DFT results

formula  symmetry  system  functional  result  experiment
TiV2CN2  I4mm  -  PET-OMAD-S (machine-learned potential)  E_f -1.23 eV atom⁻¹  -
moganite (SiO₂)  -  +1.5% isotropic strain within the (100) plane  PET-OMat-S (machine-learned potential)  V/N 14.1 Å³ per atom  unstrained SiO2 (C2/c): volume 12.67 Å³/atom (298 K, diffraction)
In₄Bi₃Se  I4̄2m, No. 121  -  r2SCAN  E_f -0.15 eV atom⁻¹  -
SnSi₆C  P4̄2m, No. 111  -2.4% isotropic strain within the (001) plane  HSE06  V/N 18.0 Å³ per atom  -
TaNbIr₄Al₆  I4/mmm, No. 139  -  PBEsol  incompressibility 207 GPa  -
TaAg2Cu3  P4mm  at 4 GPa  HSE06  V/N 14.4 Å³ per atom  -
Zr₃Au₆Fe₂Co  C2/m, No. 12  -  r2SCAN  incompressibility 175 GPa  -
TiPt₂S₃Se₃  P3m1, No. 156  -3% isotropic strain within the (0001) plane  rev-vdW-DF2  DOS within ~0.2 eV of EF 0.129 states/eV per atom  -
HfZr₂B₂  C2/m, No. 12  -  HSE06  DOS within ~0.4 eV of EF 0.398 states/eV per atom; max. Γ phonon freq. (computed cell) 584.6 cm⁻¹  -
ZrPtPdZn  Imm2, No. 44  -  HSE06  incompressibility 166 GPa  -
In₅AlN₄As₂  P3m1, No. 156  -  PBEsol  V/N 18.3 Å³ per atom  -
Ba4CaSe5  I4/mmm  -  r2SCAN  directionally averaged hole effective mass (harmonic mean) 0.559 mₑ  -